Calculated properties

PBEsol gives Ge2Sc2SeTe4 (space group Cm) a crystal density of 5.625 g/cm3, a mean NN distance of 2.754 Å, an a-axis length of 12.85 Å, a b of 5.777 Å, a c lattice constant of 9.168 Å and a lattice angle β of the conventional cell of 134.3 °.
LDA predicts that TaNbW2S5O3 (space group Cm) has a DOS near E_F (about ±0.4 eV) of 0.379 states/eV per atom.
PW91 gives CuPt-ordered In0.5Ga0.5As (11-20) (space group R3m) (8.3 Å slab) a CBM depth below vacuum of 4.0 eV.
SevenNet-0 (machine-learned potential) predicts that a neutral Ga-on-B antisite defect (site 2 of 5) in ordered LuAl0.5Ga0.5B4 (space group Amm2) (24-site supercell, all Δμ = 0 relative to the elemental phases) has an energy of formation of 2.4 eV.
PBE predicts that the (11-20) surface of InGaAlAs3 (space group P3m1) (8.3 Å film) has an ionization energy of 5.1 eV.
HSE06 predicts that a neutral missing N atom (site 2 of 5) in ordered In0.4Ga0.6N (space group Cm) (30-atom simulation cell) has a theoretical maximum gap around the Fermi energy of 1.377 eV, a theoretical occupied-unoccupied gap of 0.000 eV and a largest local spin magnetic moment μ_spin of 0.078 μ_B. Experimentally, In0.4Ga0.6N (alloy, P63mc) has a band gap of 2.05 eV (film, optical transmission).
r2SCAN gives ordered V6Cd0.5Hg0.5Ge (space group Fm-3) (remark: doubtful) a DOS near E_F (about ±0.4 eV) of 1.308 states/eV per atom.
LDA gives a sheet of ordered W0.5Mo0.5S2 (space group Cm) (2 monolayers) (remark: doubtful) a CBM depth below vacuum of 4.2 eV.